Calculated properties

PBEsol predicts that Al5BNP3As2 (space group Pm) (+2% biaxial strain in the (100) plane) has a volume of 18.1 A^3/atom.
r2SCAN predicts that ScTiFe2C (space group P4/mmm) (remark: doubtful: a missing or small moment may come from starting with too little spin, or none) has a volume of 12.4 A^3/atom.
PBEsol predicts that ScZn2Ga (space group Cmcm) has a volume of 16.2 A^3/atom.
PET-OMat-S (machine-learned potential) gives EuAuZn2Ge (space group I4mm) a volume of 20.4 A^3/atom.
AM05 predicts that Ba4Mg3Zn (space group P4/mmm) has a volume of 37.7 A^3/atom.
HSE06+D3 gives tetragonal CHN a volume of 13.9 A^3/atom.
HSE06+D3 predicts that C4H6O2 (space group P21/c) (under 3 GPa pressure) has a volume of 7.4 A^3/atom. As measured, C4H6O2 (P21/c) at ambient pressure has a volume of 8.96 Å³/atom (180 K, diffraction).
r2SCAN+rVV10 predicts that InNF (space group C2/m) has a volume of 20.1 A^3/atom.
r2SCAN predicts that Pt7AuSn (space group Imm2) has a volume of 16.0 A^3/atom.
MACE-MPA-0 (machine-learned potential) gives La6Sn3O2 (space group I4/mmm) (+2.4% biaxial strain in the (001) plane) a volume of 30.2 A^3/atom.
PBEsol predicts that Ca2CdPBi (space group Cmc21) (-1.5% strain applied along the [100] axis) has a volume of 26.0 A^3/atom.
SevenNet-l3i5 (machine-learned potential) predicts that hexagonal close-packed lutetium (-0.75% strain applied along the [11-20] axis) has a volume of 29.5 A^3/atom. Experimentally, unstrained Lu (P63/mmc) has a volume of 29.50 Å³/atom (diffraction).
PET-OMAD-S+D3(BJ) (machine-learned potential) gives C5H5FIN (space group P21/m) (at 1.5 GPa) a volume of 11.3 A^3/atom.
Stillinger-Weber (force field) predicts that Cd5Se4Te (space group R3m) ((11-20) in-plane biaxial strain of +0.5%) has a volume of 29.0 A^3/atom.
r2SCAN+rVV10 gives CaIrPb2 (space group Cmcm) (+2% biaxial strain in the (001) plane) a volume of 24.1 A^3/atom.
PBEsol gives NbCo2Pt (space group Fm-3m) a volume of 13.0 A^3/atom.